DFT results

crystal, space group, system, theory, remark, result, measured
orthorhombic Nb8Pd, Fmmm, -, HSE06, doubtful: it includes the strain energy of another functional's geometry, formation energy from the elements -0.07 eV atom⁻¹, -
NbRh, P4/mmm, -, r2SCAN, -, length of lattice vector a 2.850 angstrom; lattice parameter c 3.850 angstrom, "a = 2.842, c = 3.809 Å (diffraction)"
monoclinic LiFeMoO4Cl, P2_1/m, "Ag substitutional on Fe (Ag(Fe)), site fraction 1/4", r²SCANh, -, calculated max. energy gap near EF 0.976 eV; calculated energy gap between occupied and unoccupied states 0.686 eV; total magnetization of the cell 13 Bohr magnetons; largest atomic spin magnetic moment 4.048 Bohr magnetons, -
cubic PdAl (110), P2_13, film thickness 10.3 Å, PBEsol, -, work function Φ 4.60 eV, -
NbPt2Pd6, C2/m, -, PET-OMat-S (machine-learned potential), -, V/N 15.5 Å^3/atom, -
tetragonal Zr6PdIn (100), I4/mmm, film thickness 8.8 Å, HSE12s, doubtful: it includes the strain energy of another functional's geometry, surface energy 1.58 J/m², -
monoclinic ZrTa2C3 (010), C2/c, film thickness 9.6 Å, r²SCAN+rVV10+SOC, -, density of electronic states g(E) within roughly 0.2 eV on either side of the Fermi level 0.342 states/eV per atom, -
tetragonal MgAg2GeO4, I-4, -, SevenNet-0 (machine-learned potential), -, GH 9.16 GPa; E_Hill 26.54 GPa; elastic stiffness coefficient c11 102.3 GPa; elastic stiffness coefficient c12 95.79 GPa; elastic stiffness coefficient c13 75.17 GPa; elastic stiffness coefficient c33 92.51 GPa, -